Computed values

Al5Mn6Cr (space group Cmmm); r²SCAN; volume: 13.7 Å³ per atom
BaCaSn (space group Pnma); r²SCAN; volume: 38.1 Å³ per atom
SnAu2Mg (space group Pm); r²SCAN; volume: 20.2 Å³ per atom
Mn4LiK11O16 (space group I-42m); r²SCAN+U; volume: 16.7 Å³ per atom [lab value: volume = 16.95 Å³/atom (diffraction)]
SrPtSnSi2 (space group I4mm); r²SCAN; volume: 21.2 Å³ per atom
Na2CdPb (space group F-43m); r²SCAN; volume: 25.0 Å³ per atom [lab value: volume = 25.22 Å³/atom (diffraction)]
Bi2Sr6PSe (space group P21/c); r²SCAN+rVV10; volume: 36.9 Å³ per atom
C6H14O9 (space group C2/c); r²SCAN+rVV10; volume: 7.8 Å³ per atom [lab value: volume = 8.22 Å³/atom (100 K, diffraction)]
Ru4YB4 (space group P42/n); r²SCAN; volume: 12.3 Å³ per atom [lab value: Ru4YB4 (I41/acd): volume = 11.56 Å³/atom (diffraction)]
Cu6Mg2As5 (space group I4/mmm); r²SCAN; volume: 16.5 Å³ per atom
SnGaSr4 (space group C2/c); r²SCAN; volume: 40.5 Å³ per atom
Ga3RhRu2Zr3 (space group P-62m); r²SCAN; volume: 16.9 Å³ per atom